Sn3VS8 (P2/m) (uniaxial strain ∥ [100]: +1.5%) was studied in r²SCAN+rVV10, where its DOS near EF (about ±0.4 eV) equals 0.288 states/eV per atom, its spin polarisation of the electronic states near the Fermi level equals 63.62 % and its largest single-site spin moment (m_max) equals 1.167 μ_B. Within r2SCAN meta-GGA, Ni2AuGe (Fm-3m) (at 3 GPa) is found to have a volume of 12.9 Å³ per atom. Within PET-OMat-S (machine-learned potential), V2LaLiO7 (I-4m2) is found to have a volume of 12.2 Å³ per atom. Within MACE-MPA-0 (machine-learned potential), Ba4Se3O (Pm-3m) is found to have an enthalpy of formation of -2.00 eV/atom. Within GGA-PBE, SnPbSSe (P4/mmm) (uniaxial strain ∥ [110]: +1%) is found to have a wavenumber of the lowest-lying optical phonon at the Brillouin zone centre (negative if imaginary) of -105.6 cm^-1. Within GGA-PBE, NbTaO5 (I4mm) is found to have a lattice constant a of 5.280 angstrom, a length of lattice vector c of 9.637 angstrom, a density of 4.374 g/cm3, an average nearest-neighbour interatomic distance of 1.916 angstrom, a shortest center-to-vertex distance in the O coordination polyhedron of 1.894 angstrom and a longest O bond length in the first coordination shell of 1.941 angstrom. Within PBE+D3(BJ), ZnPbSiS4 (R3m) is found to have a lattice constant a of 3.546 angstrom, a length of lattice vector c of 42.79 angstrom, a density of 4.584 g/cm3, an average nearest-neighbour interatomic distance of 2.414 angstrom, a shortest center-to-vertex distance in the Pb coordination polyhedron of 2.624 angstrom and a longest Pb bond length in the first coordination shell of 2.624 angstrom. delafossite copper indium oxide was studied in PET-MAD-S 1.6 (machine-learned potential), where its Voigt–Reuss–Hill shear modulus equals 36.48 GPa, its Young's modulus (Voigt–Reuss–Hill average) equals 100.3 GPa, its stiffness matrix element C11 equals 177.2 GPa, its stiffness matrix element C12 equals 77.46 GPa, its stiffness matrix element C13 equals 109.7 GPa and its stiffness matrix element C33 equals 332.9 GPa. Within GGA-PBE, ZnHgCdS3 (P3m1) is found to have a mh* (harmonic average over directions) of 0.198 m_e, a Voigt–Reuss–Hill shear modulus of 19.49 GPa, a Young's modulus (Voigt–Reuss–Hill average) of 52.39 GPa, a stiffness matrix element C11 of 83.47 GPa and a stiffness matrix element C12 of 39.98 GPa. Within GGA-PBEsol, AgGaOTe (R3m) (remark: doubtful) is found to have an average vF of 6.650 10⁵ m/s. Ti2SnPb3O9 (Cmmm) was studied in PBE+U, where its calculated Eg^dir equals 2.733 eV. Mn2NdSi2 (I4/mmm) (uniaxial strain ∥ [001]: -1%) was studied in GGA-PBEsol, where its DOS near EF (about ±0.2 eV) equals 1.554 states/eV per atom, its spin polarisation of the electronic states near the Fermi level equals 57.56 %, its largest single-site spin moment (m_max) equals 2.854 μ_B, its elastic strain energy equals 0.675 meV per atom and its tension-positive uniaxial stress equals -1.335 GPa. In experiments on unstrained Mn2NdSi2 (I4/mmm), the ordered moment is 2.83 μB (for Nd, 1.6 K, neutron diffraction). Within r²SCANh, Ga3Os (P42/mnm) is found to have a calculated Eg^dir of 1.633 eV. Within GGA-PBEsol, GeInSbSe4 (I-4m2) is found to have an enthalpy of formation of -0.25 eV/atom. Within SevenNet-l3i5 (machine-learned potential), NbZrHf2O8 (Amm2) is found to have a wavenumber of the lowest-lying optical phonon at the Brillouin zone centre (negative if imaginary) of 62.60 cm^-1. ZrHfSiGeO8 (Imm2) was studied in SevenNet-0 (machine-learned potential), where its wavenumber of the lowest-lying optical phonon at the Brillouin zone centre (negative if imaginary) equals 46.61 cm^-1. NiCoFe2 (Pmm2) (sheared by +1.2% between the [001] and [010] axes) was studied in GGA-PBEsol, where its average nearest-neighbour interatomic distance equals 2.463 angstrom, its shortest center-to-vertex distance in the Ni coordination polyhedron equals 2.464 angstrom and its longest Ni bond length in the first coordination shell equals 2.503 angstrom. Cd2SeTe (Cm) (+2% (001) biaxial strain) was studied in GGA-PBEsol, where its me* equals 0.04 m_e. Within GGA-PBEsol, Ru2ScKO6 (Amm2) (in the KScHf2O6 lattice) is found to have a DOS near EF (about ±0.2 eV) of 0.670 states/eV per atom, a spin polarisation of the electronic states near the Fermi level of 14.15 % and a largest single-site spin moment (m_max) of 0.878 μ_B. Within GGA-PBEsol, Bi4TeSe3 (R-3m) is found to have a DOS near EF (about ±0.2 eV) of 0.534 states/eV per atom. Within HSE06 hybrid DFT, VGaTe4 (P2/m) (uniaxial strain ∥ [001]: -1.5%) is found to have a magnetic moment of 0.00 μB per atom. Within PET-MAD-S 1.6 (machine-learned potential), Mo3W2 (Fmmm) is found to have a volume of 15.9 Å³ per atom. magnesium chromate (I41/amd) was studied in MACE-MPA-0 (machine-learned potential) (remark: without LO-TO splitting), where its highest phonon wavenumber at q = 0 (without LO–TO splitting) equals 894 cm^-1. Co2NiSi (Fm-3m) was studied in r2SCAN meta-GGA (remark: doubtful), where its volume equals 10.7 Å³ per atom.